Computed values

Crystal & Space group & System & Theory & Remark & Result & lab value \\
\hline
L12 Ni$_{3}$Al & - & biaxially strained by -0.8% in the (001) plane & r2SCAN & without LO-TO splitting & ω$_{max}$(Γ) 352 cm^-1 & - \\
Y2TeS & P63/mmc & - & r2SCAN & - & cell parameter a 4.055 Å; c-axis lattice parameter 13.99 Å; theoretical density 5.625 g/cm^3; mean nearest-neighbor separation 2.839 Å & - \\
Si3GeSn2 & I-4m2 & +2% biaxial strain in the (001) plane & LDA & - & energy relative to the unstrained structure 6.614 meV atom⁻¹; average in-plane stress (tensile positive) 2.138 GPa & - \\
Ti$_{3}$Co$_{2}$Cu & P$\bar{3}$m1 & - & PBEsol & - & formation enthalpy -0.29 eV/atom & - \\
Al3P2As & P3m1 & -0.75% uniaxial strain along [1-100] & PBEsol & - & energy relative to the unstrained structure 0.451 meV atom⁻¹; axial stress under uniaxial loading (tensile positive) -0.873 GPa & - \\
4H-ZnS & - & [0001] axis strained uniaxially by +1.6% & r2SCAN & - & energy relative to the unstrained structure 1.849 meV atom⁻¹; axial stress under uniaxial loading (tensile positive) 2.084 GPa & - \\
In5AlP4Sb2 & P3m1 & -1.5% uniaxial strain along [1-100] & PBEsol & - & softest optical mode frequency at q = 0 (negative if unstable) 23.57 cm^-1 & - \\
Ti3In & I4/mmm & - & r²SCAN+rVV10 & doubtful: it includes the strain energy of another functional's geometry & formation enthalpy -0.20 eV/atom & - \\
HfNbAg & P4/nmm & - & PBEsol & - & volume per atom 18.3 Å^3/atom & - \\
Ba6Se3TeS2 & C2/m & - & HSE06 & - & formation enthalpy -2.24 eV/atom & - \\
dreyerite (BiVO$_{4}$) & - & biaxially strained by +0.8% in the (001) plane & r2SCAN & - & cell parameter a 7.362 Å; c-axis lattice parameter 6.410 Å; theoretical density 6.193 g/cm^3; mean nearest-neighbor separation 1.831 Å; min. Bi–1NN distance 2.410 Å; distance from Bi to its farthest first-shell neighbor 2.499 Å & unstrained BiVO4 (I41/amd): a = 7.307, c = 6.466 Å; unstrained BiVO4 (dreyerite, I41/amd): density = 6.25 g/cm³ (X-ray) \\
Ba$_{2}$CaSr$_{3}$F$_{6}$ & C2/m & - & r2SCAN & - & mean nearest-neighbour (NN) distance of barium for a coordination number of 6 2.734 Å; mean nearest-neighbour (NN) distance of calcium for a coordination number of 6 2.396 Å & - \\